PBEsol gives CdPb2SnTe4 (No. 160) (uniaxial strain ε = +2% along [0001]) a frequency of the lowest Γ-point optical mode (negative values denote imaginary frequencies) of 41.84 1/cm.

LDA gives GeInSbSe4 (No. 160) (remark: doubtful: it includes the strain energy of another functional's geometry) an enthalpy of formation of -0.32 eV/atom.

r2SCAN+D3(BJ)-ATM predicts that Au3Tl2InO6 (C2/m) has a mean atomic volume of 15.7 A^3/atom.

MS-PBEl gives Sc3IrGa2AlGe2 (Amm2) an enthalpy of formation of -0.85 eV/atom.

r2SCAN predicts that AsSZn (No. 31) has a mean atomic volume of 18.9 A^3/atom.

Experimentally, SnTi2 (P63/mmc) at ambient pressure has a volume of 17.81 Å³/atom (diffraction). LDA predicts that SnTi2 (No. 194) (at a pressure of 12 GPa) has a mean atomic volume of 15.9 A^3/atom.

r2SCAN gives ordered Sn0.2Ge0.6Si0.2 (No. 44) a frequency of the lowest Γ-point optical mode (negative values denote imaginary frequencies) of 51.17 1/cm.

HISS+SOC gives Pb2Zn3S3Se2 (R3m) an electron effective mass m* of 0.93 m₀.

HSE06 gives ordered Cd0.5Hg0.5S (No. 115) (at a pressure of 8 GPa) a unit-cell edge length a of 4.040 Å, a c-axis length of 11.35 Å, a calculated density of 6.763 g/cc, a mean nearest-neighbor separation of 2.466 Å, a shortest center-to-vertex distance in the Cd coordination polyhedron of 2.459 Å and a longest Cd bond length in the first coordination shell of 2.461 Å.

HSE06 gives ordered Ba0.5Ca0.5CdAg (No. 164) a mean density of states in a window of roughly ±0.2 eV centred on EF of 0.526 states/eV per atom, a Hill-averaged shear modulus GH of 13.26 GPa, a VRH Young's modulus of 34.98 GPa, a C11 of 61.56 GPa, a C12 of 31.64 GPa and a C13 of 21.15 GPa.

PBEsol predicts that AuCuY2 (No. 38) has a frequency of the lowest Γ-point optical mode (negative values denote imaginary frequencies) of 98.55 1/cm, a λ of 0.390 and an electron mean free path (EMFP) at 300 K of 5.184 nm.

SCAN predicts that AlC2Hf (No. 123) (uniaxial strain ε = -2.4% along [001]) has a calculated VBM–CBM gap of 0.00 eV.

r2SCAN gives CoNi4 (No. 71) an enthalpy of formation of -0.01 eV/atom.

MACE-MPA-0 (machine-learned potential) predicts that Al3CuLu2 (No. 156) has a B0 of 82 GPa.

PBEsol predicts that AuNbTi2 (No. 225) has an enthalpy of formation of -0.27 eV/atom.

PBEsol predicts that Hg4BeS4Te (Imm2) has a mean density of states in a window of roughly ±0.2 eV centred on EF of 0.093 states/eV per atom.

DD-r2SCANH gives CdMgS6Zn4 (No. 156) a calculated Eg (direct) of 3.507 eV.

HSE12 gives CdHg3Te4 (Amm2) a calculated VBM–CBM gap of 0.52 eV.

As measured, C (diamond, Fd-3m) has a highest zone-centre phonon of 1332 cm⁻¹ (single crystal, Raman). r2SCAN+rVV10 predicts that rhombohedral graphite (C) (remark: without LO-TO splitting) has a highest Γ-point phonon frequency of 1594 1/cm.

PBE0-1/3+SOC predicts that HfTi2Pt4Bi4 (I-42m) has a calculated VBM–CBM gap of 1.78 eV.

PBEsol predicts that Li2MgSiTe4 (No. 121) (uniaxial strain ε = +1% along [100]) has a mean atomic volume of 29.6 A^3/atom.

r2SCAN predicts that Zr3CN2 (Cm) (on the lattice of Nb3CN2) has a calculated VBM–CBM gap of 0.00 eV.

PBEsol gives Ca2PdAu (Immm) a mean atomic volume of 21.9 A^3/atom.

PBEsol+DMFT predicts that Mn5As (Cmmm) has a highest long-lived on-site d-electron moment in the paramagnetic (PM) phase of 2.539 μ_B and a largest unscreened (instantaneous) d-shell local moment of 2.932 μ_B.